DFT results

According to BLYP, rock salt LaP has a calculated bandgap energy of 0.13 eV.
At the PBE0 level, galenobismutite (Bi2PbS4) (remark: it relaxed far from the starting structure) shows a calculated bandgap energy of 2.12 eV.
At the HSE06+D3 level, LaSbS2Br2 (P21/c) shows a calculated bandgap energy of 2.97 eV.
In experiments on RbSb (P212121), the band gap is 0.88 eV. According to revPBE, RbSb (P212121) has a calculated bandgap energy of 0.57 eV.
Measurements on NbO2 (I41/a) find a band gap of 0.88 eV. According to r²SCAN0, alpha-NbO2 (I41/a) has a calculated bandgap energy of 2.40 eV.
According to r²SCANh, NdB6 (Pm-3m) (remark: 4f levels left out) has a calculated bandgap energy of 0.00 eV.
As measured, Dy2O3 (Ia-3) has a band gap of 4.9 eV. According to PBE0, Dy2O3 (Ia-3) (on the r2SCAN structure) (remark: 4f levels left out) has a calculated bandgap energy of 6.20 eV.
When NaGe3P3 (Pmc21) is measured, the optical gap is 2.06 eV (at an unstated temperature, by diffuse reflectance). According to r²SCAN-L, NaGe3P3 (Pmc21) has a calculated bandgap energy of 1.29 eV.
Experimentally, BiAgCs2Br6 (Fm-3m) has a band gap of 2.3 eV (indirect). According to r²SCAN, corrected for spin-orbit coupling, elpasolite BiAgCs2Br6 has a calculated bandgap energy of 1.39 eV.
At the G₀W₀@PBE level, Ca5(BO3)3F (Cm) (on the r2SCAN structure) shows a calculated bandgap energy of 7.03 eV.
When TiCu2Rb2S4 (P42/mcm) is measured, the band gap is 2.19 eV (optical absorption). At the vdW-DF-cx level, TiCu2Rb2S4 (P42/mcm) shows a calculated bandgap energy of 1.62 eV.
Experiment gives TiO2 (P42/mnm) a band gap of 3.03 eV (rutile). According to CAM-B3LYP, rutile TiO2 (P42/mnm) (on the r2SCAN structure) has a calculated bandgap energy of 6.50 eV.